Crystal & Space group & Case & Theory & Remark & Result & expt. \\
\hline
C$_5$FeS$_5$ & C2/c & pressure: 4 GPa & r2SCAN+rVV10 & - & a 11.93 Å; b lattice parameter 6.956 Å; c-axis lattice parameter 10.41 Å; calculated density 2.338 g/cm³; mean NN distance 1.559 Å; minimum first-shell distance around Fe 1.755 Å & - \\
ZnTaVO$_6$ & Cm & - & HSE06 & - & a 9.566 Å; b lattice parameter 3.684 Å; c-axis lattice parameter 6.513 Å; calculated density 6.162 g/cm³; mean NN distance 1.802 Å; conventional unit-cell parameter β 112.6 degrees & - \\
MnFe$_6$Co & P4/mmm & +1.5% [001] uniaxial strain & PBEsol & - & a 3.918 Å; c-axis lattice parameter 5.668 Å; calculated density 8.568 g/cm³; mean NN distance 2.415 Å; minimum first-shell distance around Co 2.423 Å; maximum distance from Co to its first-shell neighbors 2.423 Å & - \\
Hf$_4$TiVN$_4$ & Cm & - & r2SCAN & - & a 9.992 Å; b lattice parameter 4.598 Å; c-axis lattice parameter 6.116 Å; calculated density 11.32 g/cm³; mean NN distance 2.092 Å; conventional unit-cell parameter β 114.9 degrees & - \\
Zn4SnSiO8 & P3m1 & - & HSE06 & - & a 6.092 Å; c-axis lattice parameter 5.067 Å; calculated density 5.468 g/cm³; mean NN distance 1.864 Å & - \\
Cr$_2$C (dichromium carbide) & Pnnm & - & r2SCAN & - & a 4.275 Å; b lattice parameter 4.812 Å; c-axis lattice parameter 2.821 Å; calculated density 6.639 g/cm³; mean NN distance 1.942 Å & - \\
ordered GeSe$_{0.5}$Te$_{0.5}$ & Pmn2$_1$ & - & r2SCAN+rVV10 & - & a 3.971 Å; b lattice parameter 11.30 Å; c-axis lattice parameter 4.641 Å; calculated density 5.609 g/cm³; mean NN distance 2.640 Å & - \\
TiVSn2S8 & P-3m1 & -1.2% biaxial strain in the (0001) plane & rVV10 & - & a 3.536 Å; c-axis lattice parameter 23.29 Å; calculated density 3.904 g/cm³; mean NN distance 2.511 Å; minimum first-shell distance around V 2.442 Å; maximum distance from V to its first-shell neighbors 2.442 Å & - \\
InAl3P3Sb & Pmm2 & - & r2SCAN & - & a 4.064 Å; b lattice parameter 4.065 Å; c-axis lattice parameter 11.52 Å; calculated density 3.583 g/cm³; mean NN distance 2.448 Å; minimum first-shell distance around Al 2.398 Å & - \\
V$_9$Ir & C2/m & - & PBEsol & - & a 12.51 Å; b lattice parameter 4.208 Å; c-axis lattice parameter 5.124 Å; calculated density 8.340 g/cm³; mean NN distance 2.519 Å; conventional unit-cell parameter β 106.2 degrees & - \\
IrRu$_6$ & R-3m & - & r2SCAN & - & a 2.681 Å; c-axis lattice parameter 46.03 Å; calculated density 13.89 g/cm³; mean NN distance 2.667 Å & - \\
La$_3$NbO$_7$ & Pnma & - & PBEsol & - & a 7.709 Å; b lattice parameter 11.08 Å; c-axis lattice parameter 7.622 Å; calculated density 6.343 g/cm³; mean NN distance 2.147 Å & a = 7.747, b = 11.149, c = 7.611 Å (diffraction, on the paper's own axes) \\
MnFe$_2$PtNi$_4$ & P4/mmm & - & PBEsol & - & a 3.574 Å; c-axis lattice parameter 7.180 Å; calculated density 10.80 g/cm³; mean NN distance 2.504 Å & - \\
YbPd$_3$B & Pm-3m & - & PBEsol & doubtful & a 4.204 Å; mean NN distance 2.276 Å & a = 4.088 Å (diffraction) \\
Y$_5$S$_7$ & C2/m & - & r2SCAN & - & a 12.85 Å; b lattice parameter 3.810 Å; c-axis lattice parameter 11.61 Å; calculated density 4.042 g/cm³; mean NN distance 2.716 Å; conventional unit-cell parameter β 104.7 degrees & density 4.18 g/cm³ (X-ray) \\
Fe$_3$B (triiron boride) & I-42m & ε$_{biax}$ = -1.5% in the (001) plane & PBEsol & - & a 8.303 Å; c-axis lattice parameter 4.187 Å; calculated density 8.208 g/cm³; mean NN distance 2.088 Å; minimum first-shell distance around B 2.072 Å; maximum distance from B to its first-shell neighbors 2.162 Å & unstrained Fe3B (tetragonal, I-4): density 7.3 g/cm³ \\
LiFeO2 & I41/amd & spins parallel & PBEsol & - & a 3.987 Å; c-axis lattice parameter 8.115 Å; calculated density 4.879 g/cm³; mean NN distance 1.947 Å & LiFeO2 (I41/amd): a = 4.047, c = 8.749 Å (X-ray powder diffraction); LiFeO2 (cubic, Fm-3m): density 4.368 g/cm³ (single crystal) \\
BeCu$_2$SnSe$_4$ & C2 & - & r2SCAN & - & a 7.913 Å; b lattice parameter 11.02 Å; c-axis lattice parameter 5.596 Å; calculated density 5.493 g/cm³; mean NN distance 2.336 Å & - \\
NaCaLuH$_6$ & P-6 & ε$_{biax}$ = +0.8% in the (11-20) plane & HSE06 & - & a 5.800 Å; c-axis lattice parameter 3.433 Å; calculated density 4.077 g/cm³; mean NN distance 2.198 Å; minimum first-shell distance around H 2.169 Å; maximum distance from H to its first-shell neighbors 2.622 Å & - \\
beta-MoGe2 & I4/mmm & - & r2SCAN & - & a 3.319 Å; c-axis lattice parameter 8.194 Å; calculated density 8.877 g/cm³; mean NN distance 2.664 Å & a = 3.313, c = 8.195 Å (β, X-ray diffraction), density 8.91 g/cm³ (β, MoSi2 type, X-ray) \\
HfRuRhIn & P-43m & +3% biaxial strain in the (111) plane & r2SCAN & - & a 6.506 Å; calculated density 12.01 g/cm³; mean NN distance 2.718 Å; minimum first-shell distance around Ru 2.690 Å; maximum distance from Ru to its first-shell neighbors 2.843 Å; lattice strain perpendicular to the (111) planes -1.865 % & - \\
PtNb$_2$Se$_6$ & C2/m & pressure: 2 GPa & r2SCAN+D3(BJ) & - & a 12.18 Å; b lattice parameter 3.354 Å; c-axis lattice parameter 10.25 Å; calculated density 7.506 g/cm³; mean NN distance 2.517 Å; minimum first-shell distance around Nb 2.590 Å & - \\
Rb$_3$IrH$_6$ & Fm-3m & pressure: 3 GPa & r2SCAN & - & a 8.427 Å; calculated density 5.046 g/cm³; mean NN distance 2.023 Å; average Ir-site bond length (6 nearest neighbors) 1.666 Å & - \\
C$_{28}$H$_{22}$O$_2$S$_4$ & P2$_1$/c & pressure: 1.5 GPa & r2SCAN+D3(BJ) & - & a 10.35 Å; b lattice parameter 5.236 Å; c-axis lattice parameter 20.19 Å; calculated density 1.599 g/cm³; mean NN distance 1.190 Å; minimum first-shell distance around H 1.077 Å & C28H22O2S4 (P21/c): a = 10.771, b = 5.514, c = 20.877 Å (single crystal, 293 K, single-crystal X-ray diffraction, on the paper's own axes) \\